Computed values

compound & space group & case & measured & method & computed smallest direct gap [eV] \\
\hline
Hg$_{3}$Cd$_{5}$S$_{7}$Se & P3m1 & - & - & AM05 & 0.421 \\
CdZrN$_{2}$ & I4$_{1}$/amd & - & - & HSEsol & 2.650 \\
Ag2TeBr6 & R-3 & - & - & RS-DDH & 2.989 \\
ilmenite-type ZnGeO3 & R-3 & - & - & DD-RSH-CAM & 6.045 \\
Pb$_{2}$ZnSSe$_{2}$ & I4mm & - & - & DFT-HSE06 & 1.257 \\
Li$_{3}$TaO$_{4}$ & Pmn2$_{1}$ & at 5 GPa & Li3TaO4 (alloy, Fm-3m) at ambient pressure: smallest direct gap = 4.95 eV (diffuse reflectance) & DFT-HSE06 & 5.686 \\
Na$_{2}$LaInSe$_{4}$ & P2/m & - & - & r2SCAN0 & 2.349 \\
HfSnO4 & P-4m2 & at 12 GPa & - & DFT-HSE06 & 3.822 \\
chloranil (C$_{6}$Cl$_{4}$O$_{2}$) & - & +0.75% biaxial strain in the (001) plane & - & GW (G0W0 from r2SCAN) & 4.267 \\
C$_{6}$H$_{4}$ClNO & P2$_{1}$ & +2% biaxial strain in the (100) plane, other dimensions held & - & DD-r2SCANH & 3.635 \\
Zr2NbVO8F2 & Cm & - & - & DFT-PBEsol & 3.028 \\
TiSi4C5 & R3m & - & - & DFT (LDA) & 1.177 \\